When Ba2SrIrSe6 (Fm-3m) is calculated with HSE06 (remark: doubtful: a missing or small moment may come from starting with too little spin, or none), the calculated bandgap energy is 0.0 eV.
We ran HSE06 on Ba3SiS4O (R3m) (at 1 GPa) and found that its calculated bandgap energy is 3.9 eV.
We ran PBEsol on Al7P6Sb (Cm) and found that its calculated bandgap energy is 0.5 eV.
When Ir2SnPb7 (Cm) is calculated with rSCAN, the calculated bandgap energy is 0.0 eV.
We ran PBEsol+D3 on Sb2GaP2As (I4mm) and found that its calculated bandgap energy is 0.0 eV.
We ran HSE06 on Mn2FePtNi8 (Cm) (+0.8% isotropic strain within the (100) plane) and found that its calculated bandgap energy is 0.0 eV.
We ran r²SCAN on Mo4GaTe4Se4 (F-43m) and found that its calculated bandgap energy is 0.0 eV.
When Sc2Ti2ReAl3 (I-4m2) is calculated with r2SCAN+rVV10, the calculated bandgap energy is 0.0 eV.
We ran HSE06 on Ba2Cu2AsSbF2 (P4mm) (+2.4% biaxial strain parallel to (001), zero out-of-plane strain) and found that its calculated bandgap energy is 0.0 eV.
We ran r²SCAN on TiWAl10 (P312) (+1.5% isotropic strain within the (0001) plane) and found that its calculated bandgap energy is 0.0 eV.
We ran r2SCAN+D3(BJ) on Hg3Bi2S2Cl8 (C2/m) and found that its calculated bandgap energy is 3.4 eV. Measurements on it find a band gap of 3.26 eV (optical measurement).
When NaInHfF6 (P312) is calculated with HSE06, the calculated bandgap energy is 5.2 eV.